Calculated properties

Q: What does HSE06 hybrid DFT give for M-yttrium orthotantalate in C2/c?
A: The theoretical direct band gap is 5.91 eV.
When YTaO4 (C2/c) is measured, the band gap is 5.0 eV (transmittance).

Q: What does r2SCAN meta-GGA give for NiTc3Sc2 in P63/mmc?
A: The volume per atom is 16.0 Å³ per atom.

Q: What does revTPSS give for Mo6V2Ti in P-31m?
A: The magnetic moment per atom is 0.00 μB/atom.

Q: What does r2SCANh give for WO3 (tungstic oxide) in P21/c?
A: The theoretical direct band gap is 3.07 eV, the theoretical E_g^SOC is 3.02 eV and the density is 7.28 g/cm3.
In experiments on WO3 (monoclinic I (γ), P21/c), the band gap is 2.71 eV (quasi-cubic-like crystals, nearly equal {002}, {200}, {020} facets). In experiments on WO3 (monoclinic, P21/c), the band gap is 2.8 eV. In experiments on WO3 (triclinic, P-1), the density is 7.16 g/cm³.